ordered Mg0.5Zn0.5Se(10-10) surface (P63mc), 3.6 Å thin film | DFT (LDA) | IP: 6.20 eV
TiO2-II(010) surface (Pbcn), 5.5 Å thin film | DFT-PBEsol | IP: 7.40 eV [experiment: TiO2 (anatase, I41/amd): ionisation energy = 7.3 eV (valence band maximum relative to vacuum)]
Ge5 Si1(010) surface (Imm2), H-capped slab of thickness 12.1 Å | DFT-r2SCAN | IP: 4.48 eV
WZ AlAs(10-10) surface, 3.4 Å thin film | DFT-HSE06 | IP: 6.11 eV [experiment: AlAs (F-43m): ionisation energy = 6 eV]
S2 Sn1(001) surface (Fd-3m), 10.5 Å thin film | HSE06@PBE | IP: 6.61 eV [experiment: S2 Sn1 (2H polytype, hexagonal layered, P-3m1): ionisation energy = 6.44 eV (single crystal, (001) face, 300 K, XPS valence band and secondary electron cut-off)]
Hf1 Mg1 N2(110) surface (I-42d), 8.6 Å thin film | HSE06@PBE | IP: 4.71 eV
Zr2RuFeSe2 (R3m), (11-20) surface, 4.2 Å film | DFT-PBE (remark: doubtful) | IP: 3.42 eV
InAs, (110) film, about 9 Å thick, with Sb for the outermost As | DFT-PBE | IP: 4.29 eV
InGaAlAs3 (Imm2), (010) surface, 4.1 Å film | HSE06@PBE | IP: 5.59 eV
ordered Cd0.5Zn0.5S(11-20) surface (R3m), 3.9 Å thin film | DFT-PBE | IP: 6.04 eV
Cd1 S1 Se1 Zn1(11-20) surface (P3m1), 6.1 Å thin film | DFT-PBEsol | IP: 5.98 eV
Hf1 S8 Sn2 Zr1 (Pm), nanosheet, layer count 2 | DFT (LDA) | IP: 6.74 eV
ordered GaSe0.5S0.5 (P3m1), nanosheet, layer count 4 | HSE06@PBE (remark: doubtful) | IP: 6.26 eV
Cr1 Ge1 Te3 (R-3), nanosheet, layer count 2 | DFT (LDA) | IP: 5.07 eV
Ge2 N2 O1(010) surface (Cmc21), 5.8 Å thin film | PBE0@PBE | IP: 7.64 eV
C1 O4 Si1(110) surface (C2221), 4.5 Å thin film | RPBE | IP: 8.11 eV
BiSbTe3 (P2/m), sheet, 1 layer | r2SCAN+D3(BJ) | IP: 5.30 eV
wurtzite MgSe(10-10) surface (P63mc), 7.3 Å thin film | DFT (LDA) | IP: 6.53 eV
Sr1 Te2(001) surface (Pa-3), 7.9 Å thin film | DFT-PBE | IP: 5.15 eV
Nb1 O4 V1(010) surface (P21/c), 4.7 Å thin film | DFT-PBEsol | IP: 5.07 eV
rhombohedral MoS2, nanosheet, layer count 4 | DFT-PBEsol (remark: doubtful) | IP: 5.13 eV [experiment: MoS2 (2H monolayer, P63/mmc): ionisation energy = 6.02 eV (monolayer, UPS)]
tetragonal SrTiO3(100) surface, 5.5 Å thin film | DFT-PBEsol | IP: 5.55 eV [experiment: SrTiO3 (cubic perovskite, Pm-3m): ionisation energy = 7.5 eV ((001) face, photoelectron spectroscopy)]
ordered ZnS0.5Te0.5(11-20) surface (P3m1), 6.1 Å thin film | HSE03 | IP: 6.04 eV
Mo1 Se2 Te4 W2, nanosheet | WC | IP: 4.94 eV
2H-Si0.5Ge0.5(10-10) surface, H-capped slab of thickness 16.9 Å | DFT-PBE | IP: 4.30 eV
Ga4TeSeS2, sheet | DFT (LDA) (remark: doubtful) | IP: 5.37 eV
CaInAlO4 (R3m), (11-20) surface, 6.8 Å film | DFT-PBE | IP: 5.13 eV
Al1 Cu2 In1 O4(10-10) surface (P-3m1), 13.5 Å thin film | PBE+U+D3(BJ) | IP: 5.15 eV
NiWO4 (P2/c), (001) surface, 9.8 Å film | DFT-PBEsol (remark: not the ground state) | IP: 6.29 eV
SnSi2CGe2 (P3m1), (11-20) surface, 7.6 Å film | DFT-PBEsol | IP: 4.65 eV
As1 Ba1 Cd1 F1(100) surface (P4/nmm), 6.6 Å thin film | PBE0@PBE | IP: 4.27 eV
Mg2AsCl (R3m), (11-20) surface, 10.9 Å film | DFT-HSE06 | IP: 4.92 eV